When TlRuF6 in R-3m is calculated with r2SCAN meta-GGA, the magnetisation μ_0M computed with the r²SCAN functional is 0.00 T.

When trigonal Sr2TeCl2 in No. 164 is calculated with r2SCAN meta-GGA, the mean atomic volume is 32.2 A^3/atom.

When RbPbSbF6 in Imm2 is calculated with r²SCAN+rVV10, the net spin moment is 0.00 μB/atom.

We ran G0W0@r²SCAN (with r²SCAN's spin-orbit coupling added) on triclinic La4O4Se3 in No. 2 and found that its calculated minimum direct band gap (G0W0+SOC) is 1.88 eV and its calculated E_g,dir − E_g (G0W0+SOC) is 0.00 eV.

When monoclinic UNbO4(OH)2 in No. 7 is calculated with r²SCAN+rVV10, the mean atomic volume is 12.0 A^3/atom.

We ran HSE06+D3 on CaSnCl4 in C2/m and found that its calculated minimum direct band gap is 3.90 eV, its mass per unit volume is 2.97 g/cm^3 and its signed distance to the hull of all other phases (positive above) is 55 meV atom⁻¹.

We ran r2SCAN meta-GGA on monoclinic ordered Rb0.5K0.5FeS2 in No. 5 and found that its E_form is -1.05 eV/atom.

We ran DD-RSH-CAM with spin-orbit coupling on orthorhombic Ba2InS3Br in No. 38 and found that its calculated E_g^dir − E_g (DD-RSH-CAM) is 0.01 eV.

When PdCl2 in Im-3m is calculated with DFT (PBE), the net spin moment is 0.00 μB/atom.

We ran r2SCAN meta-GGA on LuMnV2O6 in Pmc21 and found that its mean atomic volume is 10.4 A^3/atom.

We ran r2SCAN meta-GGA on cubic Ba2CoNbO6 in No. 225 and found that its mass per unit volume is 6.90 g/cm^3 and its cohesion energy is 5.93 eV/atom.

When orthorhombic V2O3 in No. 60 is calculated with r²SCAN+U, the mean atomic volume is 9.8 A^3/atom. Measurements on V2O3 (R-3c) find a volume of 9.86 Å³/atom (diffraction).

We ran r2SCAN meta-GGA on cubic Sc3SiC in No. 221 and found that its E_form is -0.78 eV/atom.

We ran r2SCAN meta-GGA on tetragonal KBiF6 in No. 132 and found that its mass per unit volume is 4.28 g/cm^3, its signed distance to the hull of all other phases (positive above) is 5 meV atom⁻¹ and its cohesion energy is 3.43 eV/atom.

When rhombohedral Hf2BF2 in No. 166 (spin polarisation off) is calculated with r²SCAN+rVV10, the mass per unit volume is 9.79 g/cm^3, the cohesion energy is 6.55 eV/atom and the D(E_F) is 0.192 per eV per atom.

We ran r2SCAN meta-GGA on hexagonal Li2CdSn in No. 194 and found that its net spin moment is 0.00 μB/atom.